DFT results

[HSE] Rb2S [Fm-3m], on the lattice of K2S: calculated VBM–CBM gap = 3.15 eV
[TPSS] ScPb2NbO6 [Pmm2], -0.8% uniaxial strain along [010]: strain energy E_s = 0.590 meV per atom, σ_uniaxial (tensile > 0) = -1.466 GPa
[SevenNet-0+D3(BJ) (machine-learned potential)] columbite magnesium metaniobate: E_form = -2.70 eV atom⁻¹; vs observed: formation enthalpy = -2576 kJ/mol, or -2.966 eV/atom (powder, DSC heat of reaction of MgO with Nb2O5)
[PET-MAD-S 1.6 (machine-learned potential)] ordered Ga0.25Al0.75Sb [Amm2]: lowest optical-branch frequency at the BZ center (negative for an imaginary mode) = 42.31 1/cm
[PET-MAD-S 1.6 (machine-learned potential)] Pb2AlNbO6 [P4/mmm], +3% uniaxial strain along [110]: strain energy E_s = 8.447 meV per atom, σ_uniaxial (tensile > 0) = 7.335 GPa
[SevenNet-0+D3(BJ) (machine-learned potential)] ordered Ga0.5Al0.5N [R3m]: V/N = 11.0 A^3/atom
[r2SCAN+D3(BJ)] Ga7AlP8 [P-4m2], +2.4% biaxial strain in the (001) plane, other dimensions held: calculated VBM–CBM gap = 1.66 eV
[rSCAN] yttrium orthoscandate [P3m1], on the lattice of LaScO3 (remark: doubtful): reciprocal of the direction-averaged inverse hole effective mass = 1.250 m_0
[PW91] Cs2HfCl3I3 [R3m]: reciprocal of the direction-averaged inverse hole effective mass = 0.885 m_0
[rev-vdW-DF2] ordered Hf0.5Ti0.5S0.5Se1.5 [P3m1], at 3 GPa: V/N = 20.9 A^3/atom
[GGA-PBEsol] TaOsAuZn [P4mm], at 8 GPa: V/N = 15.1 A^3/atom
[SCAN] NaAlTe2 [I4/mcm], +3% uniaxial strain along [100]: effective mass of electrons = 0.31 m_0
[GGA-PBEsol] AlSc4InN6 [C2/m]: reciprocal of the direction-averaged inverse hole effective mass = 0.488 m_0
[GGA-PBEsol] Co3Cu3Sn2 [R-3m]: V/N = 13.1 A^3/atom
[SevenNet-l3i5 (machine-learned potential)] Sn2Si2SO7 [Cm]: bulk modulus B = 56 GPa
[PBE+D3(BJ)] AuAlBr4 [Cmmm] (remark: without LO-TO splitting): highest phonon wavenumber at q = 0 (without LO–TO splitting) = 319 1/cm